Within r2SCAN, LaAgZn (Pnma, #62) is found to have a formation energy of -0.3 eV/atom. kieserite-type MnSeO4·H2O was studied in r2SCAN+U, where its formation energy equals -1.3 eV/atom. TlNiPuCl6 (P-31c) was studied in r2SCAN+U, where its formation energy equals -1.7 eV/atom. Within r2SCAN, Zr4BN2 (Cmcm, #63) is found to have a formation energy of -1.3 eV/atom. Within r2SCAN, YSc3Pd4 (P4/mmm, #123) is found to have a formation energy of -0.9 eV/atom. Li3AlF6 (lithium hexafluoroaluminate) (C2/c, #15) was studied in r2SCAN, where its formation energy equals -3.5 eV/atom. Measurements on it find a formation enthalpy of -3384 kJ/mol, or -3.507 eV/atom (298 K, NIST-JANAF thermochemical tables). Within r2SCAN+rVV10, Rb2As3 (Fmmm, #69) is found to have a formation energy of -0.5 eV/atom. Within r2SCAN, Ni2RuRh2 (P-3m1, #164) is found to have a formation energy of 0.1 eV/atom. Within r2SCAN, La2Ge (Pnma, #62) is found to have a formation energy of -0.7 eV/atom. CuCo2Se4 (C2/m, #12) was studied in r2SCAN, where its formation energy equals -0.3 eV/atom. Within r2SCAN+U, TiTaO4 (Cmmm) is found to have a formation energy of -3.2 eV/atom. Within r2SCAN, Zn2(PO4)(OH) (Pnnm) is found to have a formation energy of -1.9 eV/atom. Na3PaSe4 (Cmmm) was studied in r2SCAN+rVV10, where its formation energy equals -1.5 eV/atom. Within r2SCAN+U, RbMg4Mn6O15 (Im-3m, #229) is found to have a formation energy of -2.3 eV/atom. Rb3KMn2Cl9 (P-3m1, #164) was studied in r2SCAN+U+rVV10, where its formation energy equals -1.9 eV/atom. K4In2Si8O21 (P21/c) was studied in r2SCAN, where its formation energy equals -2.7 eV/atom. Within r2SCAN+rVV10, C2H6N2O (P212121) is found to have a formation energy of -0.3 eV/atom. Within r2SCAN, Ti6Co7 (R-3m) is found to have a formation energy of -0.2 eV/atom. Li4NiSbO6 (C2, #5) was studied in r2SCAN+U, where its formation energy equals -1.9 eV/atom. Ba3Ag3Al8 (Immm, #71) was studied in r2SCAN, where its formation energy equals -0.2 eV/atom. Within r2SCAN, TiNi5Pt6 (C2/m) is found to have a formation energy of -0.4 eV/atom. Within r2SCAN+rVV10, Tl2H2Te (R-3m, #166) is found to have a formation energy of -0.2 eV/atom. CeErS3 (P2_1/m, #11) was studied in r2SCAN, where its formation energy equals -2.4 eV/atom. 2H-CuInO2 (P63/mmc) was studied in r2SCAN, where its formation energy equals -1.3 eV/atom.